Computed values

Crystal	Symmetry	Theory	Volume [Å³/atom]	measured
La$_3$CO$_2$	Immm	DFT (r2SCAN)	18	-
B-type Tm$_2$O$_3$	-	DFT (r2SCAN)	13	Tm2O3 (Ia-3): volume 14.43 Å³/atom (diffraction)
V12FeSi3	Pmmm	DFT (r2SCAN)	13	-
In$_2$Pd$_3$Sr	P6$_3$/mmc	DFT (r2SCAN)	21	-
TaLi$_2$CsSe$_4$	Ama2	r²SCAN+rVV10	30	-
CoZrP	P2$_1$/m	DFT (r2SCAN)	14	-
RuAg$_3$Br$_8$	C222	r²SCAN+rVV10	27	-
Ta$_3$PoI$_7$	P3m1	r²SCAN+rVV10	33	-
TaLi$_2$O$_3$	C2/m	DFT (r2SCAN)	10	-
AlSr$_2$Ge$_3$	Pnma	DFT (r2SCAN)	26	-
Ti$_4$AsN$_2$	Cmcm	DFT (r2SCAN)	12	-
Al$_2$Zn$_6$Mg	Immm	DFT (r2SCAN)	16	-
C15 Al$_2$Dy	-	DFT (r2SCAN)	20	-
SnRu$_2$NiSc$_4$	R$\bar{3}$m	DFT (r2SCAN)	18	-
KLiMnN2	C2/m	DFT (r2SCAN)	13	-
Ca2Pt4AuGa3	P-4m2	DFT (r2SCAN)	19	-
SnTi$_3$H$_2$	Ama2	DFT (r2SCAN)	13	-
TiCu$_3$NaTe$_4$	P$\bar{4}$3m	r²SCAN+rVV10	27	-
Al$_9$CaSr$_4$	R$\bar{3}$m	DFT (r2SCAN)	25	-
C$_{15}$H$_{12}$N$_{10}$O$_2$	P$\bar{1}$	r²SCAN+rVV10	10	-
Ag$_2$RbPS$_4$	I$\bar{4}$2m	r²SCAN+rVV10	23	-
Cr$_9$Mn$_6$O$_{20}$	Cm	r²SCAN+U	11	-
Au$_2$LaF$_8$	I422	DFT (r2SCAN)	17	-
Ni$_2$ScB	P6$_2$22	DFT (r2SCAN)	12	-